Computed values

primitive tetragonal Rh4YB4 | r²SCAN | volume per atom: 11.6 Å³ per atom; vs measured: volume = 11.59 Å³/atom (diffraction)
Ru2TaZr (space group Fm-3m, cubic) | r2SCAN+rVV10 | crystal density: 12.08 g/cm^3 | energy relative to competing phases: 56 meV/atom | cohesive energy of the solid: 7.44 eV atom⁻¹ | density of states at the Fermi level: 0.74 per eV per atom
TaLi3Te4 (space group P-43m, cubic), neutral V_Te | r2SCAN+rVV10 | vacancy-induced Δμ_tot: 0.00 Bohr magnetons
LaReO7C (space group Pca2_1, orthorhombic) | r2SCAN+rVV10 | crystal density: 4.73 g/cm^3 | energy relative to competing phases: -55 meV/atom | cohesive energy of the solid: 6.30 eV atom⁻¹
Pr2NiSn6 (space group Cmmm), (100) surface, no spin | r²SCAN | surface energy per unit area: 0.86 J m-2
CdHgCuTe3 (space group C2/m, monoclinic), (001) surface | r2SCAN+rVV10 | surface energy per unit area: 0.22 J m-2
MgRh2S4 (space group Fd-3m) | r2SCAN+rVV10 | volume per atom: 18.3 Å³ per atom
Ni3Co7 (space group Amm2, orthorhombic) | r²SCAN | B0: 217 GPa
SbAsTe3 (space group R3m) | rev-vdW-DF2 | vacuum-level shift from one side of a freestanding layer to the other: 0.11 eV
Cu4Ba3 (space group R-3m, rhombohedral) | rev-vdW-DF2 | volume per atom: 29.9 Å³ per atom
PtHf6C4Cl3 (space group C2/m, monoclinic) | r²SCAN | B0: 84 GPa
ordered KTa0.5Nb0.5O3 (space group P4mm, tetragonal) | HSE | enthalpy of formation: -2.66 eV atom⁻¹